First-principles data

Within PBE, alpha-Si3N4 [P31c] (-2.4% uniaxial strain along [11-20]) is found to have an energy relative to the unstrained cell of 6.625 meV/atom and a uniaxial stress, positive in tension of -8.108 GPa.

As measured, unstrained TiO2 (phase not stated) has a band gap of 3.0 eV (bulk). tetragonal TiO2 [P42/nmc, tetragonal] (on the lattice of HfO2) was studied in HSE06, where its theoretical band gap equals 3.2 eV.

Within MACE-MPA-0 (machine-learned potential), orthorhombic ScGaAlN3 [Imm2, orthorhombic] is found to have an energy of formation of -1.0 eV per atom.

SrPbTi2O6 [P4mm] was studied in HSE06, where its theoretical smallest direct gap equals 3.544 eV.

Within PBE+D3(BJ), trigonal Bi7AsS4 [P3m1, trigonal] is found to have a theoretical band gap of 0.0 eV.

When unstrained KCo2In9 (P6/mmm) is measured, the volume is 23.63 Å³/atom (293 K, diffraction). KCo2In9 [P6/mmm] (+1.5% biaxial strain in the (10-10) plane) was studied in MACE-MPA-0 (machine-learned potential), where its volume equals 25 Å³ per atom.

Within r²SCAN, orthorhombic LiNi3Cu3Ge [Amm2, orthorhombic] is found to have a volume of 11 Å³ per atom.

As measured, NaO4I (I41/a) has a formation enthalpy of -429.3 kJ/mol, or -0.7416 eV/atom (298.15 K). scheelite-type NaO4I was studied in PBE, where its energy of formation equals -0.5 eV per atom.

In the lab, RbI (Fm-3m) at ambient pressure shows an optical gap of 5.7 eV (lowest absorption peak). Within r²SCAN, rock-salt RbI (at 0.5 GPa) is found to have a theoretical band gap of 4.5 eV.

In the lab, unstrained HfO2 (P21/c) shows a volume of 11.53 Å³/atom (diffraction). Within rSCAN, tetragonal HfO2 [P42/nmc, tetragonal] (+2% biaxial strain in the (001) plane) is found to have a volume of 11 Å³ per atom.

orthorhombic Cd2FeAsO6 [Cmc21, orthorhombic] was studied in r²SCAN, where its net moment equals 0.0 μB per atom.

trigonal HfZrNbS6 [P3m1, trigonal] (+2.4% biaxial strain in the (0001) plane) was studied in PBE+D3(BJ), where its volume equals 21 Å³ per atom.

Pb2BiNbO6 [P4/mmm] was studied in MACE-MPA-0 (machine-learned potential), where its lowest optical phonon at the zone centre (negative if imaginary) equals -265.4 cm⁻¹.

hexagonal Zr5SiSn3 [P63/mcm, hexagonal] was studied in r²SCAN, where its energy of formation equals -0.8 eV per atom.

In the lab, unstrained SnO2 (rutile, P42/mnm) shows a band gap of 3.7 eV (0 K). Within HSE06@PBE, anatase-type SnO2 [I41/amd] (+2.4% biaxial strain in the (001) plane, other dimensions held) is found to have a theoretical smallest direct gap of 3.244 eV.

Within revPBE+D3(BJ), tetragonal CaTl2Si2 [P4mm, tetragonal] (+0.5% biaxial strain in the (110) plane) (remark: doubtful) is found to have a density of states within about 0.2 eV of the Fermi level of 0.251 states/eV per atom.

Within PBEsol, Ge6Sn2Se7Te [Pm] is found to have a volume of 23 Å³ per atom.

Within SCAN, cubic CdAl2Te4 [Fd-3m, cubic] is found to have an energy of formation of -0.4 eV per atom.

tetragonal K2LiBiCl6 [P4/mmm, tetragonal] was studied in PBEsol (remark: without LO-TO splitting), where its top optical phonon equals 257 cm⁻¹.

Within PBEsol, Tc2N3F3 [C2] is found to have a density of 5.024 g/cm³, a lattice constant a of 8.517 Å, a lattice constant b of 5.036 Å, a lattice constant c of 4.559 Å, a β of the conventional cell of 94.69 ° and a mean distance from the Tc site to its 5 nearest neighbours of 1.907 Å.

Within HSE06, a sheet of MnBiSbTe4 (+3.6% biaxial strain in its plane) is found to have a largest spin moment on one atom of 4.481 μB.

Within PBEsol, a sheet of GeBiSbTe4 (+2% uniaxial strain in its plane, at right angles to a shortest lattice vector, other dimensions held) (remark: doubtful) is found to have an ionization potential of 5.3 eV.

When Si0.5Ge0.5 (alloy, amorphous) is measured, the optical gap is 1.45 eV (film, hydrogenated a-Si,Ge:H, about 50 at.% Ge, glow discharge, Tauc plot). Within LDA, zinc-blende SiGe [F-43m] is found to have a theoretical band gap of 0.5 eV.

Within PET-OMat-S (machine-learned potential), hexagonal TiAl [P-6m2, hexagonal] (+1.6% biaxial strain in the (11-20) plane, other dimensions held) is found to have an energy relative to the unstrained cell of 6.658 meV/atom and a mean in-plane stress, positive in tension of 3.885 GPa.

ScAl3N4 [P3m1] was studied in GW (G0W0 from PBE), where its theoretical band gap equals 4.5 eV.

monoclinic Ca2SiO4 [P21/c, monoclinic] (-3% uniaxial strain along [100]) was studied in rigid-ion Morse (force field), where its energy relative to the unstrained cell equals 4.586 meV/atom and its uniaxial stress, positive in tension equals -3.331 GPa.

orthorhombic TiTaNbRu3 [Pmm2, orthorhombic] (at 8 GPa) was studied in r²SCAN, where its density of states within about 0.4 eV of the Fermi level equals 0.733 states/eV per atom.

NaBiS2 [R-3m] was studied in PBE, where its volume equals 25 Å³ per atom.

tetragonal PbSnO2 [I-4m2, tetragonal] was studied in SevenNet-l3i5 (machine-learned potential) (remark: doubtful: it includes the strain energy of another functional's geometry), where its energy relative to the Pmma order equals 2.895 meV/atom.

Within PBEsol, rhombohedral ScGaAl2O6 [R3, rhombohedral] (remark: doubtful) is found to have a hole mass (harmonic mean over directions) of 1.087 m_e.

Within r²SCAN, tetragonal In2MnF4 [I4/mmm, tetragonal] is found to have an energy of formation of -2.2 eV per atom.

Within rVV10, hexagonal CuAl [P-6m2, hexagonal] is found to have a lowest optical phonon at the zone centre (negative if imaginary) of 169.5 cm⁻¹.